Crystal  Space group  System  experimental value  Method  Remark  Result
β1-Mg3In  -  -  -  r2SCAN  -  shear modulus 20 GPa; modulus of elasticity in tension 53 GPa
δ-HfN  -  -  HfN (Fm-3m): plasma energy 8.09 eV (film, 295 K, Drude-Lorentz fit to published optical spectra)  r2SCAN, from the Fermi surface  -  direction-averaged plasma frequency 9.34 eV
Ba3Yb2O5Te  P4/mmm, No. 123  -  -  r2SCAN  -  calculated energy band gap 0.24 eV
Li5Sn2  R-3m, No. 166  -  -  r2SCAN+rVV10  -  bulk modulus B0 32 GPa
Ba5Bi3O  I4/mcm  (100) surface  -  r2SCAN  -  surface formation energy 0.43 J/m^2
Bi2TeS2  R3m, No. 160  temperature: 300  -  HSE06+D3  -  HSE06 lattice thermal conductivity κ_lat in the c direction at 300 K from the phonon Boltzmann equation 1.13 W/(m K)
1T-ZrS2  -  -  bulk modulus 32.7 GPa (powder, synchrotron XRD without pressure medium)  r2SCAN+rVV10  -  bulk modulus B0 37 GPa
La2Zn3Al6  P-62m, No. 189  -  -  r2SCAN  -  heat of formation -0.42 eV atom⁻¹
Ba(OH)I  P6_3mc, No. 186  (21-30) surface plane  -  r2SCAN+rVV10  -  surface formation energy 0.37 J/m^2
Cu11Ta6O26  P-1  -  -  Boltzmann equation in r2SCAN+U  without scattering by spins  lattice thermal conductivity anisotropy κ_max/κ_min at 300 K (r2SCAN+U, BTE) 1.43; lattice thermal conductivity along the least conductive direction at 300 K (BTE, r2SCAN+U) 2.09 W/(m K); r2SCAN+U direction-averaged lattice thermal conductivity κL at 300 K 2.61 W/(m K)
Ca(O2)2  I4/mcm  -  -  r2SCAN+U+rVV10  -  magnetic moment 0.00 Bohr magnetons per atom
B2 MgRh  -  -  -  PBEsol  -  shear modulus 65 GPa; modulus of elasticity in tension 168 GPa